Simulation summary

MoC in P63/mmc
functional: DFT-r2SCAN
Debye temperature from elastic wave velocities: 769.2 K
expt.: MoC (phase not stated): Debye temperature = 620 K

Co3 Ni5 Si4 in No. 156, cell parameters taken from Co3Ni5Ge4
functional: BEEF-vdW
remark: doubtful
net magnetization: 0.08 μ_B/atom

C4H10Se in No. 1, (010) plane strained biaxially by +1.5%
functional: DFT (LDA)
directionally averaged hole effective mass (harmonic mean): 4.035 m₀

Pd6Ni2AuSn3 in C2/m
functional: DFT-r2SCAN
atomic volume: 15.6 Å3/atom

Ba2SrWO6 in C2/m, +2.25% biaxial strain in the (010) plane
functional: DFT-HSE06
longest O–neighbour distance in the first coordination sphere: 1.942 Å
out-of-plane strain normal to (010): -1.858 %

ordered MgS0.125Se0.875 in No. 156, (0001) plane strained biaxially by -3%
functional: DFT-r2SCAN
directionally averaged hole effective mass (harmonic mean): 0.758 m₀
ΔE vs. the undeformed cell: 13.43 meV/atom
mean biaxial stress (tension positive): -2.852 GPa

ScPb2TaO6 in P4/mmm, at 16 GPa
functional: vdW-DF-cx
remark: doubtful
effective mass of electrons: 0.41 m₀

anti-CdI2-type tantalum hemicarbide, (10-10) plane strained biaxially by -4.5%
functional: MACE-MPA-0 (machine-learned potential)
ΔE vs. the undeformed cell: 108.9 meV/atom
mean biaxial stress (tension positive): -29.63 GPa

Cr11 Si5 in No. 221
functional: DFT-r2SCAN
remark: doubtful
average DOS within approximately ±0.4 eV of the Fermi level: 0.570 states/eV per atom
electron spin polarization in an energy window around EF: -94.00 %
Hill shear modulus: 67.78 GPa
isotropic Young's modulus in the Voigt–Reuss–Hill (VRH) scheme: 175.4 GPa
second-order elastic constant C11: 213.6 GPa
second-order elastic constant C12: 105.7 GPa

Mg1 Pb1 S2 Se2 Zn2 in No. 8
functional: DFT-r2SCAN
atomic volume: 23.2 Å3/atom

LaYNi4Ga2 in P-6m2
functional: SevenNet-0 (machine-learned potential)
remark: without LO-TO splitting
highest-frequency Γ mode without LO–TO splitting: 219 cm^-1

YSe5 in Cmcm
functional: HSE06+D3(BJ)
remark: doubtful: it includes the strain energy of another functional's geometry
ΔHf: -0.73 eV/atom

Ag1 Lu1 S2 in No. 109, pressure: 1.5 GPa
functional: mBEEF
effective mass of electrons: 0.30 m₀

Ag2 Ba1 Pb1 Zn1 in No. 44
functional: DFT-PBEsol
lowest optical phonon frequency at Γ (imaginary shown as negative): 53.74 cm^-1

RuCo2Ni in Cm, +0.75% shear strain between [100] and [010]
functional: PET-OMat-S (machine-learned potential)
ΔE vs. the undeformed cell: 0.182 meV/atom
shear stress σs: 0.628 GPa

CaBe2Ge2-type YIr2Si2, under uniaxial strain of +2.4% in the [001] direction
functional: DFT-PBEsol
atomic volume: 16.5 Å3/atom
expt.: unstrained YIr2Si2 (P4/nmm): volume = 16.12 Å³/atom (293 K, diffraction)